Calculated properties

With DFT (LDA), we obtain for Ge<sub>2</sub>SiN<sub>4</sub> (Pm, monoclinic) (+1% uniaxial strain along [010]) a V/N of 11.5 A^3/atom.

With SevenNet-0 (machine-learned potential), we obtain for Tl2MnGeTe4 (I-42m) (+1.2% biaxial strain in the (001) plane) a V/N of 33.0 A^3/atom. Experimentally, unstrained Tl2MnGeTe4 (I-42m) has a volume of 30.70 Å³/atom (175 K, diffraction).

Calculations on sinoite (disilicon dinitride oxide) (at 10 GPa) with PBE+D3 yield a V/N of 10.8 A^3/atom. Measurements on Si2N2O (Cmc21) at ambient pressure find a volume of 11.81 Å³/atom (diffraction).

With DFT-PBEsol, we obtain for HfMoN<sub>2</sub> (P-6m2, hexagonal) a V/N of 10.6 A^3/atom.

Calculations on ZnSnPbCl<sub>6</sub> (P312, trigonal) with PET-OMat-S (machine-learned potential) yield a V/N of 27.6 A^3/atom.

Calculations on thallium lead iodide (Pm-3m, cubic) with MS2 yield a V/N of 48.5 A^3/atom. When TlPbI3 (Cmcm) is measured, the volume is 40.81 Å³/atom (diffraction).

Calculations on Cu<sub>2</sub>ZnTiSe<sub>4</sub> (I-42m, tetragonal) with DFT (r2SCAN) yield a V/N of 22.0 A^3/atom.

With vdW-DF-C09, we obtain for NiSi2 (Fm-3m) (+3% biaxial strain in the (111) plane) a V/N of 13.8 A^3/atom. In the lab, unstrained NiSi2 (Fm-3m) shows a volume of 13.17 Å³/atom (diffraction).

With DFT-PBEsol, we obtain for BiRuO<sub>3</sub> (Pm-3m, cubic) a V/N of 12.1 A^3/atom.

With rev-vdW-DF2, we obtain for PbO (Pmn21) (remark: doubtful) a V/N of 19.1 A^3/atom. In experiments on PbO (P4/nmm), the volume is 19.83 Å³/atom (295 K, diffraction).

With MACE-MPA-0+D3(BJ) (machine-learned potential), we obtain for GaInO<sub>3</sub> (C2/m, monoclinic) a V/N of 11.7 A^3/atom. As measured, GaInO3 (P63/mmc) has a volume of 11.42 Å³/atom (diffraction).

Calculations on HfTiO4 (I-4m2) (-3% biaxial strain in the (100) plane) with SevenNet-0 (machine-learned potential) yield a V/N of 12.5 A^3/atom.